crystal & space group & system & method & remark & result & measured \\
\hline
Ag2 Ba1 Ga3 & #191 & at the lattice parameters of BaAg$_2$Sn$_3$ & r²SCAN & - & average nearest-neighbour interatomic distance 3.062 angstrom; average distance from the Ga site to its 8 nearest neighbors 3.071 angstrom & - \\
Ag2 Al2 Ga1 & #164 & - & r²SCAN & - & atomic volume 18.0 Å^3/atom & - \\
Cr4 Ta1 Ti1 & #216 & - & HSE & without LO-TO splitting & ω$_{max}$(Γ) 424 cm^-1 & - \\
Rh1 Sc2 Zn3 & #166 & - & r²SCAN & - & bulk resistivity at room temperature 39.2 uOhm cm & - \\
Ag1 Co1 Ir1 Ni1 & #25 & - & PBEsol+DMFT & - & largest long-lived d-shell local moment in the paramagnetic state 1.211 Bohr magnetons; maximum short-time (τ = 0) d-shell moment 1.774 Bohr magnetons; effective mass enhancement 2.628 & - \\
F1 Ir1 S1 & #156 & - & HSE06+D3 & - & theoretical energy band gap 2.48 eV & - \\
Al1 Cu2 Ga1 O4 & #58 & - & r²SCAN & without LO-TO splitting & ω$_{max}$(Γ) 789 cm^-1 & - \\
Fe9 Ge1 & #12 & pressure: 10 GPa & r²SCAN & without LO-TO splitting & ω$_{max}$(Γ) 346 cm^-1 & - \\
Hg5 S1 Se1 Te3 & #160 & uniaxial strain ∥ [0001]: +1% & GGA-PBEsol & - & lowest optical phonon frequency at Γ (imaginary shown as negative) 14.97 cm^-1 & - \\
B3 ZnO & - & uniaxial strain ∥ [001]: -2.4% & HSE & - & theoretical smallest valence-to-conduction band gap at the same k-point 2.331 eV; total energy per atom referenced to zero strain 1.294 meV per atom; uniaxial normal stress (compression negative) -1.383 GPa & unstrained ZnO (zinc blende, F-43m): band gap 3.27 eV \\
Fe2 S4 Sr1 & #87 & - & MS-PBEl & - & largest on-site spin moment 3.360 Bohr magnetons & - \\
Cd3S2Se & C2/c & - & PET-OMat-S (machine-learned potential) & - & lowest optical phonon frequency at Γ (imaginary shown as negative) 18.39 cm^-1 & - \\
Al1 Ga3 In3 Sb7 & #160 & - & PET-MAD-S 1.6 (machine-learned potential) & without LO-TO splitting & ω$_{max}$(Γ) 312 cm^-1 & - \\
Bi1 Ca1 Na1 & #216 & - & MS0 & - & directionally averaged hole effective mass (harmonic mean) 1.450 m_0 & - \\
In5Al2As4Sb3 & R3m & - & r2SCAN+D3(BJ) & - & theoretical energy band gap 0.00 eV & - \\
Cu1 V7 & #229 & - & r2SCAN+SOC & - & theoretical energy band gap 0.00 eV & - \\
Ge1 Si1 W1 & #12 & - & GGA-PBEsol & - & lowest optical phonon frequency at Γ (imaginary shown as negative) 114.8 cm^-1; total EPC strength λ 0.130; electron mean free path λ (300 K) 24.03 nm & - \\
Br2 Cd1 I2 Pb1 & #12 & - & MACE-MPA-0+D3(BJ) (machine-learned potential) & - & lowest optical phonon frequency at Γ (imaginary shown as negative) 30.03 cm^-1 & - \\
C1 Ge3 Pb2 Sn2 & #25 & - & vdW-DF3-opt2 & - & E$_{form}$ 0.52 eV/atom & - \\
As4 Be1 Cd1 Si2 & #82 & - & GGA-PBEsol & - & CBM effective mass 0.24 m_0 & - \\
ordered AlW$_{0.5}$Mo$_{0.5}$ & #225 & - & GGA-PBEsol & - & N(E) within ~0.2 eV of E$_F$ 1.209 states/eV per atom; mean Fermi velocity ⟨v$_F$⟩ 4.472 10⁵ m/s & - \\
IrPtAl2 & Pmmm & - & r2SCAN+SOC & - & atomic volume 13.9 Å^3/atom & - \\
Ir1 K1 Se2 & #160 & - & GGA-PBEsol & - & directionally averaged hole effective mass (harmonic mean) 0.917 m_0; isotropic shear modulus μ (Hill approximation) 32.17 GPa; Young's modulus (Voigt–Reuss–Hill average) 82.25 GPa; single-crystal elastic constant C11 135.9 GPa; single-crystal elastic constant C12 49.43 GPa & - \\
CsRbK2I4 & P2/m & at 4 GPa & DFT-LDA & - & atomic volume 36.9 Å^3/atom & - \\
Ti3InB & Pm-3m & - & HSE & - & bulk modulus B 141 GPa & - \\
Co2NiCdN & P4/mmm & - & PET-OMat-S (machine-learned potential) & - & isotropic shear modulus μ (Hill approximation) 78.55 GPa; Young's modulus (Voigt–Reuss–Hill average) 205.2 GPa; single-crystal elastic constant C11 292.3 GPa; single-crystal elastic constant C12 113.5 GPa; single-crystal elastic constant C13 122.5 GPa; single-crystal elastic constant C33 283.4 GPa & - \\
Pb1 S1 Se2 Te1 Zn3 & #8 & - & DFT-LDA & - & atomic volume 24.4 Å^3/atom & - \\
Ti4GaC2S & P-6m2 & - & GGA-PBEsol & - & bulk resistivity at room temperature 18.9 uOhm cm & - \\
Hf2ZrRh & P4/mmm & - & GGA-PBEsol & - & Debye temperature (elastic) 267.7 K & - \\
Ti3W3Ge2Si & P-62m & - & GGA-PBEsol & - & single-crystal elastic constant C33 285.5 GPa; single-crystal elastic constant C44 93.90 GPa; maximum zone-centre phonon frequency ω$_{max}$ of the modelled cell 479.5 cm^-1; Poisson's ratio from the Hill-averaged bulk and shear moduli 0.309; polycrystalline longitudinal sound velocity 5.471 km s⁻¹; transverse elastic wave velocity in the polycrystal 2.878 km s⁻¹ & - \\
Au4 Pd1 Yb1 & #216 & - & MACE-MPA-0 (machine-learned potential) & - & atomic volume 19.6 Å^3/atom & - \\
alpha-Sb$_2$Te$_3$ & - & uniaxial strain ∥ [1-100]: -0.8% & HSE06+D3(BJ) & - & atomic volume 30.2 Å^3/atom & unstrained Sb2Te3 (R-3m): volume 31.97 Å³/atom (302 K, diffraction) \\